Computed values

Calculations on PbPtS$_{2}$ (P4bm, no. 100) (no spin) with r²SCAN yield a density of 8.74 g/cc, an E$_{coh}$ of 4.11 eV/atom and a DOS at E$_{F}$ of 0.024 per eV per atom.

With r2SCAN+D4, we obtain for CdCl$_{2}$ (Pnnm, no. 58) a m*$_{DOS}$,e of 0.36 m0, a minimum CB to CB+1 separation ΔE$_{min}$ around the CBM of 2.83 eV, an effective electron mass m$_{n}$* in the direction of lowest mass of 0.33 m0, an effective electron mass m$_{n}$* in the direction of largest mass of 0.43 m0, a CB to CB+1 separation ΔE at the CBM k-point of 3.01 eV and a hole DOS mass of 5.18 m0.

Calculations on W2Os2Pt (Cmcm) with PBEsol yield an E$_{form}$ of -0.14 eV/atom.

With r²SCAN, we obtain for Si: silicon with 4 H added, structure fcde6e a total energy change from the initial state of -3.21 eV.

With r2SCAN+rVV10, we obtain for Na2BaTe2 (P-3m1) an atomic volume of 36.1 Å3/atom.

With PBE, we obtain for the (010) surface of KBaPt (Cmcm) a surface energy σ of 0.11 J m⁻².

Calculations on Pr$_{2}$FeCoSi$_{6}$ (Amm2, no. 38) with r²SCAN (remark: 4f levels left out) yield a calculated band gap of 0.00 eV.

With r²SCAN, we obtain for tetragonal BaNi$_{2}$As$_{2}$ a calculated band gap of 0.00 eV. Experimentally, it has a band gap of 0 eV (metallic, no gap).

Calculations on HfV2Ru5Ge2 (R-3m) with r²SCAN yield a calculated band gap of 0.00 eV.

Calculations on rock-salt YTe (Fm$\bar{3}$m, no. 225) (compare: structure) with LDA yield a volume in the local-density approximation of 27.38 Å3/atom and an energy of formation ΔE$_{f}$ (DFT-LDA) of -1.420 eV/atom. Measurements on it find a volume of 28.30 Å³/atom (diffraction).

Calculations on Ti2Rh (I4/mmm) with r²SCAN yield a surface energy γ of the lowest-energy face in its most stable termination of 2.29 J m⁻² and a work function of the most stable termination of the lowest-energy surface of 4.23 eV.

Calculations on K$_{3}$Cu$_{3}$Se$_{2}$S (Cmcm, no. 63) with r2SCAN+rVV10 yield a density of 4.04 g/cc and an E$_{coh}$ of 3.44 eV/atom.

Calculations on the (MeNH)2GeMe2 precursor at a temperature of 330 °C with B3LYP-D3(BJ) saddle energies with OrbMol vibrations in transition-state theory and a hole-coating simulation yield a base-10 logarithm of the exposure in Pa·s needed to coat the hole of 2.97.

With PBEsol, we obtain for SiC: 4H-SiC with 3 H added and 1 Si removed, in charge state +1, structure a1087f a total energy change from the initial state of -2.41 eV.

Calculations on Ba3Sc2O5I2 (I4/mmm) with r²SCAN yield a high-frequency dielectric constant ε$_{∞}$ of 4.06, a frequency of the lowest-lying optic mode at the zone centre of 42 cm-1 and a highest zone-centre phonon wavenumber with the longitudinal-optical (LO) correction of 792 cm-1.

With r²SCAN, we obtain for Gd2(CN2)3 (C2/m) a net spin moment of 0.00 Bohr magnetons per atom.